| crystal | symmetry | case | measured | functional | remark | result |
|---|---|---|---|---|---|---|
| tetragonal ordered Rb0.5Li0.5GaS2 | I-4 | +3% equibiaxial strain in (100) | - | hybrid DFT (HSE06) | without LO-TO splitting | ω_max(Γ) 367 cm^-1 |
| zircon-type ScVO4 | I41/amd | at 6 GPa | ScVO4 (I41/amd) at ambient pressure: volume = 11.79 Å³/atom (296 K, diffraction) | HISS | - | V/N 11.2 Å³/atom |
| Al3NP2 | P63mc | - | - | DFT (r2SCAN) | - | ΔE_f -0.72 eV per atom |
| Ca2HfS4 | I4/mmm | - | - | PBE0 | - | calculated band gap E_g 1.63 eV |
| tetragonal KLi2VSe4 | I-42m | - | - | DD-r2SCANH | - | calculated band gap E_g 2.21 eV |
| rhombohedral CdCN2 | R-3m | under +3% shear between [0001] and [11-20] | - | DFT (r2SCAN) | without LO-TO splitting | ω_max(Γ) 2075 cm^-1 |
| orthorhombic Ta4CuNi2 | Cmmm | - | - | DFT (r2SCAN) | - | mass density 14.56 g/cm3; average nearest-neighbour interatomic distance 2.552 Å; lattice parameter along the a axis 4.891 Å; unit cell dimension b 8.438 Å; c lattice constant 5.001 Å; average distance between Cu and its 4 nearest neighbours 2.438 Å |
| tetragonal MoRu2IrAl2 | I4mm | - | - | PET-OMAD-S (machine-learned potential) | - | compression modulus 242 GPa |
| hexagonal ordered Hf2In0.5Al0.5 | P-6m2 | - | - | DFT (r2SCAN) | - | mass density 11.45 g/cm3; average nearest-neighbour interatomic distance 2.853 Å; lattice parameter along the a axis 4.907 Å; c lattice constant 5.949 Å; mean distance between the Hf site and its first-shell neighbors 3.120 Å |
| rhombohedral PdZnF6 | R-3 | - | - | DFT-PBEsol | - | calculated band gap E_g 1.65 eV |
| monoclinic PdPtAuCu2 | Cm | - | - | EAM (force field) | - | transverse sound velocity v_t of the polycrystalline aggregate 1.773 km s⁻¹; Debye temperature from elastic wave velocities 248.1 K |
| tetragonal Cu2MnSiSe4 | I-42m | in the unit cell of Cu2CdSiSe4 | - | optB88-vdW | - | net magnetization 0.62 μB per atom |
| 2H-AgAlO2 | - | +1% equibiaxial strain in (0001) | - | OFR2 | - | strain energy E_s 2.316 meV atom⁻¹; mean in-plane normal stress in the tension-positive convention 3.516 GPa |
| tetragonal Rb2ZnSiTe4 | I-42m | - | - | hybrid DFT (HSE06) | - | calculated minimum direct band gap 2.118 eV |
| Ag3Sb | Pmmn | +0.75% biaxial strain in the (010) plane | - | DFT (r2SCAN) | - | largest Ag–ligand distance in the first coordination shell 3.158 Å; out-of-plane strain ε_⊥ for the (010) orientation -0.828 % |
| trigonal CaAl2Ge2O8 | P-3 | - | - | rigid-ion Morse (force field) | - | G_VRH 43.00 GPa; Young's modulus (Voigt–Reuss–Hill average) 113.2 GPa; second-order elastic constant C11 179.5 GPa; second-order elastic constant C12 92.93 GPa; second-order elastic constant C13 52.73 GPa; second-order elastic constant C33 172.9 GPa |
| hexagonal Cu3N | P6_322 | in the unit cell of Ni3N | - | PBEsol+SOC | - | DOS within ~0.2 eV of E_F 0.367 states/eV per atom |
| Ti4AgInN2 | P-6m2 | - | - | optB88-vdW | - | V/N 14.1 Å³/atom |
| triclinic SeTe2 | P1 | +1% equibiaxial strain in (001) | - | HSE06+D3 | - | frequency of the lowest Γ-point optical mode (negative values denote imaginary frequencies) 42.20 cm^-1 |
| monoclinic WTa2S5Te | Cm | - | - | HSE06+D3(BJ) | - | V/N 19.0 Å³/atom |
| LaIrH6 | R-3m | +2.4% biaxial strain in the (11-20) plane, other dimensions held | - | DFT (r2SCAN) | - | strain energy E_s 5.636 meV atom⁻¹; mean in-plane normal stress in the tension-positive convention 3.809 GPa |
| tetragonal ordered BeZn0.5Hg0.5S2 | P-42m | -0.5% equibiaxial strain in (001) | - | DFT (r2SCAN) | - | static ε_r 10.1 |
| tetragonal ZnZrRh | P4/nmm | - | - | PBEsol+DMFT | - | largest long-lived d-shell local moment in the paramagnetic state 0.035 μ_B; instantaneous d-shell moment (maximum over sites) 1.146 μ_B; effective mass enhancement 1.035 |
| cubic PbZn3Se4 | P-43m | in the unit cell of PbZn3S4 | - | optB88-vdW | doubtful: the pseudopotential, basis or grid may have caused an error | frequency of the lowest Γ-point optical mode (negative values denote imaginary frequencies) -167.4 cm^-1 |